DFT results

r2SCAN meta-GGA gives B2 RuTi (space group No. 221) (+3.6% isotropic strain within the (111) plane) a volume per atom of 15.0 Å³/atom. Experiment gives unstrained RuTi (Pm-3m) a volume of 14.47 Å³/atom (diffraction).
GFN1-xTB (tight binding) predicts that β-silicon nitride (space group No. 176) (+1.5% isotropic strain within the (0001) plane) has a volume per atom of 11.6 Å³/atom. Measurements on unstrained Si3N4 (P63/m) find a volume of 10.39 Å³/atom (150 K, diffraction).
DFT (PBE) predicts that Al4B4Sb5As3 (space group No. 156) has a lattice parameter along the a axis of 3.907 Å, a lattice constant c of 26.43 Å, a mass density of 4.681 g/cm³ and an average distance from each atom to its closest neighbor of 2.347 Å.
DFT (PBE) gives a sheet of Hf2PtS5Se (+1% uniaxial strain in its plane, at right angles to a shortest lattice vector) a strain energy of 0.519 meV atom⁻¹ and an in-plane uniaxial stress (+ tensile, − compressive) of 0.511 N/m.
DFT (PBEsol) predicts that Mo2Ta2Ge3Si5 (space group No. 38) has an electronic DOS in a window of about ±0.4 eV centered on the Fermi energy of 0.286 states/eV per atom.
DFT (PBE) gives AlAuNi3 (space group No. 198) a largest local magnetic moment (spin contribution) of 0.000 μ_B.
PET-MAD-S 1.6 (machine-learned potential) predicts that SnSi3C4 (space group P-43m) has a lowest ω_opt(Γ) (< 0 if imaginary) of 231.7 cm^-1.
PET-OMat-S+D3(BJ) (machine-learned potential) gives 1T-SnSe2 (space group P-3m1) (-2.25% uniaxial strain along [1-100], other dimensions held) a strain energy of 4.595 meV atom⁻¹ and a longitudinal stress in uniaxial tension (+) or compression (−) of -2.600 GPa.
DFT (PBEsol) gives half-Heusler NiTiSb a ΔEf of -0.54 eV/atom.
DFT (PBE) predicts that Fe2BiTiO6 (space group No. 146) (-1.5% uniaxial deformation along [11-20]) (remark: doubtful: the cells may differ in a second way, such as a distortion that only some of them made, so their differences needn't come from the stated change) has a net magnetic moment μ of 0.04 μB per atom.
EAM (force field) gives FeCoNi2 (space group R-3m) a lowest ω_opt(Γ) (< 0 if imaginary) of 88.30 cm^-1.
HSE06 hybrid DFT predicts that a 2D sheet of WSeTe (biaxial in-plane strain ε = -0.5%) has a calculated Eg^dir of 2.068 eV.